Crystal, Space group, System, Functional, Remark, Result, measured
VCu7, Fm-3m, -, r2SCAN, -, DOS within ~0.2 eV of EF 0.435 states/eV per atom; spin polarization around the Fermi energy -3.11 %; maximum site-projected spin moment 2.285 Bohr magnetons, -
SF6, Im-3m, at 6 GPa, MACE-MPA-0+D3(BJ) (machine-learned potential), -, volume per atom 12.1 A^3/atom, SF6 (C2/m) at ambient pressure: volume = 12.64 Å³/atom (diffraction)
ordered Mg0.5Zn0.5S0.5Se0.5, R3m, (10-10) in-plane biaxial strain of -2%, HSE06@PBE, -, calculated minimum vertical band gap 2.976 eV, -
La1 Mn1 O6 W1, Cc, -, PBE+U, -, "calculated band gap on the k-point mesh, which may exceed the true gap (0 if below 0.1 eV) 1.50 eV", -
SnGeSe2, Pmmm, -, HSE06, doubtful: it includes the strain energy of another functional's geometry, E − E(C2/m ordering) 6.272 meV atom⁻¹, -
Y4Zn3Ga, R-3m, at 3 GPa, SevenNet-0 (machine-learned potential), -, volume per atom 22.0 A^3/atom, -
Cu1 Nb2 Sb3, P-4m2, -, MACE-MPA-0 (machine-learned potential), without LO-TO splitting, highest optical phonon frequency at Γ 194 cm^-1, -
Fe6Al2N, P4/mmm, -, PET-OMat-S (machine-learned potential), -, Hill shear modulus 81.03 GPa; Hill-averaged Young's modulus 204.1 GPa; stiffness matrix element C11 258.0 GPa; stiffness matrix element C12 65.35 GPa; stiffness matrix element C13 111.2 GPa; stiffness matrix element C33 183.8 GPa, -
C1 Ge3 Pb2, P3m1, -, r2SCAN+SOC, -, E_form 0.58 eV atom⁻¹, -
Mo1 O8 W1 Zr1, Cm, -, HSE06, -, calculated minimum vertical band gap 4.284 eV, -
GaBN2, P-4m2, -, PBEsol, -, lowest ω_opt(Γ) (< 0 if imaginary) 336.6 cm^-1; mean high-frequency relative permittivity 5.481; isotropically averaged refractive index n(λ → ∞) 2.341; ne − no 0.074, -
Na3CrH6, C2/m, -, r2SCAN, -, volume per atom 11.2 A^3/atom, -
Fe1 I4 Li1, P2/m, ferromagnetic, LAK, -, maximum site-projected spin moment 3.818 Bohr magnetons, -
Al3 Pd2, P63/mmc, -, rMS-RPBEl, -, calculated energy band gap 0.00 eV, -
C2 N4 O4 S3, C2/c, pressure: 1.5 GPa, rVV10, -, average electron effective mass 2.60 m_e, -
2H-WTe2, P63/mmc, -1.5% uniaxial strain along [11-20], r2SCAN+rVV10, -, median of the energy distribution of optical transitions 3.682 eV; strain energy Es 2.536 meV atom⁻¹; uniaxial stress (tension positive) -2.094 GPa, -